Simulation summary

Crystal, Symmetry, Functional, Result, observed
BiInSc4O, "Cmcm, #63", r2SCAN meta-GGA, avg. Bader charge (Sc) 1.41 e; avg. Bader charge (In) -2.17 e; avg. Bader charge (Bi) -1.92 e; avg. Bader charge (O) -1.55 e, -
ZnBeSe2, P-4m2, r2SCAN meta-GGA, CBM effective mass 0.26 m_e, -
Sn2InCsF8, "P-1, #2", r2SCAN meta-GGA, energy offset between the first and second valence bands 0.11 eV, -
TaRuRhPd, Pmmm, r2SCAN meta-GGA, cell volume per atom 14.6 Å³ per atom, -
MnCuCsBr6, "P1, #1", r2SCAN+U+rVV10, theoretical E_g 0.34 eV, -
V2OF5, P1, r2SCAN+U, E_hull 0.0 meV per atom; density 3.51 g/cm3, -
CuLiP3O9, "P2_12_12_1, #19", r2SCAN+U, cell volume per atom 11.0 Å³ per atom, volume = 10.97 Å³/atom (diffraction)
Ag4CuPd5, "P4/mmm, #123", r2SCAN meta-GGA, cell volume per atom 15.4 Å³ per atom, -
Sn3AlZr5, "P6_3/mcm, #193", r2SCAN meta-GGA, avg. Bader charge (Zr) 1.06 e; avg. Bader charge (Al) -0.82 e; avg. Bader charge (Sn) -1.50 e, -
Ni4Mg8B, "Fd-3m, #227", r2SCAN meta-GGA, real part of the dielectric constant at a wavelength of 633 nm -11; ε_2 at 633 nm 27, -
Co2ScGeC, "Cmcm, #63", r2SCAN meta-GGA, reflectance at 450 nm 47 %; reflectance at 550 nm 47 %; reflectance at 633 nm 50 %; reflectance at 650 nm 52 %, -
AgBa4N, "P2_1/c, #14", r2SCAN meta-GGA, density of electronic states at ε_F 0.54 per eV per atom, -